[r2SCAN meta-GGA] orthorhombic CeScSe3 (Cmcm): atomic volume = 25 Å^3/atom
[r2SCAN meta-GGA] tetragonal AgCuAsO4 (I-4): atomic volume = 14 Å^3/atom
[r2SCAN+rVV10] K2NaInBr4 (P2/m): atomic volume = 33 Å^3/atom
[r2SCAN meta-GGA] cubic ZnTa4S8 (F-43m): atomic volume = 19 Å^3/atom
[r2SCAN meta-GGA] monoclinic Ca2GaTcO6 (P21/c): atomic volume = 11 Å^3/atom
[r2SCAN+rVV10] triclinic AuIBr (P-1): atomic volume = 31 Å^3/atom
[r2SCAN meta-GGA] monoclinic CsLaTiO4 (P21/m): atomic volume = 21 Å^3/atom
[r2SCAN meta-GGA] KNaB12H12 (P1): atomic volume = 10 Å^3/atom
[r2SCAN meta-GGA] cubic V6AlSn (Pm-3): atomic volume = 15 Å^3/atom
[r2SCAN meta-GGA] Tl4LaNp3O12 (Im-3m): atomic volume = 17 Å^3/atom
[r2SCAN meta-GGA] rhombohedral Ba2CaPt7Al2 (R-3m): atomic volume = 20 Å^3/atom
[r2SCAN+rVV10] monoclinic C5H8BrCuF2NO2 (P21/m): atomic volume = 10 Å^3/atom; vs observed: volume = 10.76 Å³/atom (89 K, diffraction)
[r2SCAN+rVV10] monoclinic CsRbNaBP2 (C2/m): atomic volume = 30 Å^3/atom
[r2SCAN+rVV10] TlAgHfSe2S (P21/m): atomic volume = 24 Å^3/atom
[r2SCAN meta-GGA] monoclinic CsYP2O7 (P21/c): atomic volume = 17 Å^3/atom
[r2SCAN+rVV10] rhombohedral CaPu3Br8 (R-3m): atomic volume = 34 Å^3/atom
[r2SCAN meta-GGA] Ag4Au5In (P4/mmm): atomic volume = 18 Å^3/atom
[r2SCAN meta-GGA] tetragonal ScSn (I41/amd): atomic volume = 23 Å^3/atom
[r2SCAN+rVV10] tetragonal Tl4RhSbCl12 (P4/mmm): atomic volume = 26 Å^3/atom
[r2SCAN+rVV10] monoclinic Tl2AcS8 (C2/m): atomic volume = 26 Å^3/atom
[r2SCAN meta-GGA] tetragonal Ag6ZnAl (P4/mmm): atomic volume = 17 Å^3/atom
[r2SCAN meta-GGA] Rb7NaGe8 (Pa-3): atomic volume = 36 Å^3/atom
[r2SCAN meta-GGA] orthorhombic Tl2Ag2F7 (Cmmm): atomic volume = 15 Å^3/atom
[r2SCAN meta-GGA] tetragonal LiPaPt6 (P4/mmm): atomic volume = 16 Å^3/atom
[r2SCAN meta-GGA] tetragonal Ga7Sn (I4/mmm): atomic volume = 19 Å^3/atom
[r2SCAN meta-GGA] tetragonal Sr2Ag3ZnAl4 (P-4m2): atomic volume = 22 Å^3/atom
[r2SCAN meta-GGA] cubic TiFeCo2 (Fm-3m): atomic volume = 12 Å^3/atom
[r2SCAN meta-GGA] tetragonal Fe4Pt5Cu (P4/mmm): atomic volume = 14 Å^3/atom
[r2SCAN meta-GGA] monoclinic Y3Cu2Zn4 (C2/m): atomic volume = 19 Å^3/atom
[r2SCAN meta-GGA] monoclinic Cu2SbF8 (C2/m): atomic volume = 13 Å^3/atom
[r2SCAN+rVV10] orthorhombic C14H6CuN7 (C2221): atomic volume = 13 Å^3/atom
[r2SCAN meta-GGA] NiCuZn5 (P4/mmm): atomic volume = 14 Å^3/atom